Na3FeO4 [C2/m] was studied in r2SCAN+U (remark: the magnetic order is undecided), where its net spin moment equals 0.41 μ_B/atom.
Cu5 Fe3 S7 [R3] was studied in r2SCAN, where its maximum local moment m_max equals 3.34 μB, its saturation magnetisation μ_0M_s equals 0.00 T and its energy change from FM to the most stable non-FM ordering equals -274 meV per magnetic atom.
Within r2SCAN, NiAs-type MgO (spin polarisation off) is found to have a theoretical minimum direct energy gap of 5.34 eV. Measurements on MgO (Fm-3m) find a band gap of 7.83 eV.
Mn7 O12 [Im-3] was studied in r2SCAN+U, where its theoretical band gap Eg equals 0.00 eV.
BaRhF7 [P-1] was studied in r2SCAN (remark: the magnetic order is undecided), where its net spin moment equals 0.00 μ_B/atom.
O6 Pb2 W1 Zn1 [I4mm] was studied in r2SCAN+rVV10, where its net spin moment equals 0.00 μ_B/atom.
Within r2SCAN+U fit to orders, Monte Carlo, perovskite PrMnO3 is found to have a Curie temperature from energy mapping of 424 K. In the lab, PrMnO3 (Pnma) shows a Curie temperature of 80 K (perovskite, off-stoichiometric, about 23% of Mn as Mn4+).
Ca1 Cl2 O8 [C2/c] was studied in a learned potential, which relaxed it where DFT didn't, where its volume V from ML-potential-only geometry optimization equals 13.29 Å³ per atom, its formation energy E_f from a purely MLIP-based relaxation equals -0.688 eV/atom and its energy above the convex hull after relaxation with a machine-learned potential alone equals 111 meV/atom.
Within r2SCANh, spinel CdAl2O4 [Fd-3m] is found to have a theoretical minimum direct energy gap of 4.32 eV, a ρ of 5.25 g/cm³ and an energy relative to competing phases of 27 meV/atom.
Na2 O3 Zn2 [P21/c] was studied in r2SCAN, where its volume per atom equals 12.7 Å³ per atom. Experimentally, it has a volume of 12.91 Å³/atom (diffraction).
RbLi5Sb2 [R-3m] was studied in r2SCAN, where its net spin moment equals 0.00 μ_B/atom.
Within G₀W₀@r2SCAN, Cd3AsI3 [Cm] (start: r²SCAN) is found to have a minimum direct band gap Eg (G0W0 on r2SCAN) of 2.04 eV and an energy difference between the lowest direct and fundamental quasiparticle gaps (G₀W₀, r²SCAN starting point) of 0.03 eV.
Na1 Rb5 Se3 [Amm2] was studied in derived from G0W0 with the Wannier-Mott model (from r2SCAN), where its theoretical absolute difference between the optical band gap and 3.1 eV equals 0.27 eV.
Within PBE, BiTe2 [P4/nmm] is found to have an E_f of -0.06 eV/atom.
rhombohedral CsGeBr3 [R3m] was studied in HSE06, where its theoretical band gap Eg equals 1.89 eV.
Within PBE, B2 Cr1 Mg1 O6 [R-3] is found to have a volume per atom of 9.1 Å³ per atom.
Br3 Gd8 O8 [P4/mmm] was studied in the learned potential PET-OMATPES, at its own relaxed structure and not DFT's, where its volume V from ML-potential-only geometry optimization equals 20.01 Å³ per atom, its formation energy E_f from a purely MLIP-based relaxation equals -3.058 eV/atom and its energy above the convex hull after relaxation with a machine-learned potential alone equals 94 meV/atom.
Within r2SCAN+D4, H4 I3 N1 [R3m] is found to have a net spin moment of 0.00 μ_B/atom.
Within r2SCAN+rVV10, Cl6 Ni1 Rb2 [Fm-3m] is found to have a theoretical band gap Eg of 0.69 eV.
Within PBE, Gd4MgZn [P4/mmm] is found to have a net spin moment of 5.06 μ_B/atom.
Within r2SCAN, BaSrMn2P4 [Amm2] is found to have an E_f of -0.97 eV/atom.
Within r2SCAN, Ba2 O6 Re1 Tc1 [Fm-3m] is found to have a maximum local moment m_max of 1.42 μB and a saturation magnetisation μ_0M_s of 0.00 T.
Within r2SCAN, Be1 Ni1 Si1 [P4/nmm] is found to have a theoretical band gap Eg of 0.00 eV.
Cl2 H2 N2 O6 [P-1] was studied in r2SCAN+D4, where its volume per atom equals 14.2 Å³ per atom.